Within r²SCAN+rVV10, tetragonal ordered In$_{0.5}$Al$_{0.5}$Sb in P$\bar{4}$m2 (temperature: 300) is found to have a lattice thermal conductivity in its best direction at 300 K by the Boltzmann equation in r2SCAN of 16.98 W/(m K), a mean lattice thermal conductivity with one isotope of each element at 300 K by the Boltzmann equation in r2SCAN of 15.83 W/(m K), a share of the heat-carrying phonons' scattering that is by four-phonon collisions at 300 K by the Boltzmann equation in r2SCAN of 17.5 %, a free path beyond which half of the heat is carried at 300 K by the Boltzmann equation in r2SCAN of 213.2 nm, a lattice thermal conductivity along a at 300 K by the Boltzmann equation in r2SCAN of 16.98 W/(m K) and a lattice thermal conductivity along b at 300 K by the Boltzmann equation in r2SCAN of 16.98 W/(m K). B3 magnesium oxide was studied in HSE, where its calculated least direct gap equals 5.27 eV. Experimentally, MgO (Fm-3m) has a band gap of 7.7 eV (direct, optical). Within DD-RSH-CAM with spin-orbit coupling, triclinic Be4 Hg1 I10 in P1 is found to have a calculated excess of the least direct gap over the band gap by DD-RSH-CAM of 0.00 eV. normal spinel magnesium indium sulfide was studied in HSE, where its volume equals 22.4 Å³/atom. In experiments on it, the volume is 21.80 Å³/atom (diffraction). trigonal Sc1 Se3 Si1 in P$\bar{3}$1m (temperature: 300) was studied in Boltzmann equation in r²SCAN+rVV10, where its mean lattice thermal conductivity in r2SCAN with dispersion forces at 300 K equals 7.8 W/(m K), its lattice thermal conductivity in its worst direction at 300 K by the Boltzmann equation in r2SCAN equals 1.83 W/(m K), its ratio of the best direction's lattice thermal conductivity to the worst's at 300 K by the Boltzmann equation in r2SCAN equals 5.90, its mean width of the phonons, as a share of their frequency, at 300 K by the Boltzmann equation in r2SCAN equals 0.90 % and its share of the lattice thermal conductivity that is tunnelling between modes at 300 K by the Boltzmann equation in r2SCAN equals 2.00 %. cubic gallium nitride in Fm$\bar{3}$c was studied in HSE, where its calculated least direct gap equals 3.41 eV. When GaN (2H, P63mc) is measured, the band gap is 3.4 eV. Within r²SCAN, monoclinic Al3 Li1 Mg2 Te7 in C2 is found to have a calculated least direct gap of 2.15 eV. cubic Ni1 Ti1 Zn2 in F$\bar{4}$3m was studied in r²SCAN, where its root-mean-square Fermi velocity equals 3.12 10⁵ m/s, its plasma frequency along a equals 2.89 eV, its plasma frequency along b equals 2.89 eV and its plasma frequency along c equals 2.89 eV. Within r²SCAN+rVV10 with the gap of HSE06, with independent particles, trigonal Ga3 Mo4 S1 Se10 in P3 is found to have a highest principal refractive index at 1550 nm of 3.46. Within r²SCAN+U, monoclinic samarium vanadate in P2$_1$/c is found to have a mean linear thermal expansion at 300 K in the full quasi-harmonic approximation by r2SCAN+U of 7.0 10⁻⁶/K and a share of the positive part of the expansion at 300 K that modes with a negative Grüneisen parameter cancel, by r2SCAN+U of 2 %. Measurements on SmVO4 (I41/amd) find a linear thermal expansion coefficient of 5.77 10⁻⁶/K (303 to 1173 K, high-temperature powder XRD). monoclinic Ba3 Mo2 O8 in C2/c was studied in r²SCAN+U (remark: the magnetic order is undecided), where its largest atomic moment equals 0.43 μB, its magnetisation equals 0.11 T and its lead of parallel spins over the best other order equals -1 meV per magnetic atom. A (11$\bar{2}$2) slab of D8₈ Mn$_5$Si$_3$ was studied in r²SCAN, where its work function equals 4.27 eV. Within GGA-PBEsol, Ca4TlPb3 in Im-3m is found to have a bulk modulus of 37 GPa. rhombohedral Cr1 Fe1 H2 O4 in R3m was studied in HSE, where its calculated band gap equals 3.31 eV. A (20$\bar{1}$) slab of monoclinic Re1 Zr8 in C2/m was studied in r²SCAN (remark: perhaps lowered by a distortion), where its surface energy equals 1.70 J/m2. Within r²SCAN, a (112) slab of tetragonal aluminum arsenate in I$\bar{4}$ is found to have a surface energy of 1.22 J/m2.